Computed values

[r2SCAN] BiAsSe3 in P2_1/m: formation energy = -0.21 eV/atom
[OFR2] A15 Nb3Sn in Pm-3n: formation energy = -0.21 eV/atom; vs experimental value: NbSn0.3333 (alloy, Pm-3n): formation enthalpy = -21.59 kJ/mol (298 K, Knudsen effusion mass spectrometry at high temperature)
[PBEsol] InAlPAs in Pmm2, +3% uniaxial strain along [001] (remark: doubtful): static dielectric constant = 13.5
[PET-OMat-S (machine-learned potential)] ZrMnGaC in P-6m2: volume = 14.0 Å³/atom